{"formula": "InGaAsSb", "sg": "Pmm2", "case": "-1.5% biaxial strain in the (001) plane", "xc": "PBEsol", "remark": "without LO-TO splitting", "top zone-centre optical mode [cm-1]": 228}
{"formula": "hexagonal Fe₂CoPd", "sg": "P6̄m2", "xc": "EAM (force field)", "bulk modulus K [GPa]": 155}
{"formula": "tetragonal YAg₂AlH₈", "sg": "I4̄", "xc": "PET-MAD-S 1.6 (machine-learned potential)", "isotropic shear modulus μ (Hill approximation) [GPa]": 10.82, "VRH Young's modulus [GPa]": 30.35, "second-order elastic constant C11 [GPa]": 67.15, "second-order elastic constant C12 [GPa]": 37.43, "second-order elastic constant C13 [GPa]": 43.30, "second-order elastic constant C33 [GPa]": 90.09}
{"formula": "hexagonal lithium bismuthide", "sg": "P6₃/mmc", "xc": "PW91", "direction-averaged hole mass mh (harmonic mean) [m0]": 0.234}
{"formula": "monoclinic MgCuZn₂O₄", "sg": "Cm", "xc": "PBE", "volume per atom [Å³/atom]": 12.2}
{"formula": "AlBN2", "sg": "P3m1", "xc": "PET-OMat-S+D3(BJ) (machine-learned potential)", "volume per atom [Å³/atom]": 8.2}
{"formula": "Ca2Mn2Bi6O13", "sg": "Pm", "xc": "PBE+U", "volume per atom [Å³/atom]": 16.2}
{"formula": "monoclinic NaIn", "sg": "C2/m", "xc": "MS2", "remark": "doubtful: it includes the strain energy of another functional's geometry", "formation energy per atom [eV atom⁻¹]": -0.07}
{"formula": "orthorhombic NbMo₃Se₈", "sg": "Imm2", "xc": "GFN1-xTB (tight binding)", "volume per atom [Å³/atom]": 19.2}
{"formula": "alpha-PbO", "sg": "P4/nmm", "xc": "GW (G0W0@PBE)", "computed smallest direct gap [eV]": 2.230, "lab value": "smallest direct gap = 2.84 eV (300 K, optical absorption)"}
{"formula": "hexagonal ZrTiCrC", "sg": "P6̄m2", "case": "fixed ZrTiMoC cell", "xc": "PBEsol", "density of electronic states g(E) within roughly 0.2 eV on either side of the Fermi level [states/eV per atom]": 0.736, "spin polarisation in the vicinity of the Fermi level [%]": 4.01, "maximum atom-resolved spin moment [Bohr magnetons]": 2.553}
{"formula": "WPO5", "sg": "Pnma", "case": "+2% uniaxial strain along [010]", "xc": "PBEsol", "distance from O to its farthest first-shell neighbor [Å]": 1.863, "average Poisson strain [%]": -0.682}